DFT results

- dicalcium cuprate (space group Immm): DFT (r2SCAN) length of lattice vector a 3.248 Å, length of lattice vector b 3.785 Å, unit-cell edge length c 12.10 Å, ρ_calc 4.281 g cm⁻³, average nearest-neighbour interatomic distance 2.046 Å, minimum first-shell coordination distance d_min of Ca 2.309 Å [experimental value: a = 3.259, b = 3.779, c = 12.239 Å (diffraction, on the paper's own axes), density 4.21 g/cm³ (single crystal, X-ray density)]
- Mn2Rh3Ge (space group P63/mmc): PET-OMat-S (machine-learned potential) (remark: not the ground state) frequency of the lowest Γ-point optical mode (negative values denote imaginary frequencies) -71.31 cm⁻¹
- TiIn2AlO6 (space group R3): DFT (r2SCAN) net spin moment 0.1 μB/atom
- Ni2AgAl5 (space group P2): EAM (force field) V/N 15 Å³ per atom
- Ca2PdAu3In2 (space group P3m1), at a pressure of 2 GPa: hybrid DFT (HSE06) electronic DOS in a window of about ±0.2 eV centered on the Fermi energy 0.375 states/eV per atom
- Pb6SSe4Te (space group P3m1), +2.4% biaxial strain in the (0001) plane, other dimensions held: DFT (PBEsol) total energy per atom referenced to zero strain 11.40 meV atom⁻¹, mean biaxial stress (tension positive) 2.554 GPa
- Fe4Ga3Ge (space group R3): hybrid DFT (HSE06) (remark: doubtful: it includes the strain energy of another functional's geometry) formation enthalpy 0.1 eV per atom
- Ga2Al2B3As7 (space group R3m), (0001) in-plane biaxial strain of -1.5%: PET-OMAD-S (machine-learned potential) total energy per atom referenced to zero strain 5.022 meV atom⁻¹, mean biaxial stress (tension positive) -2.874 GPa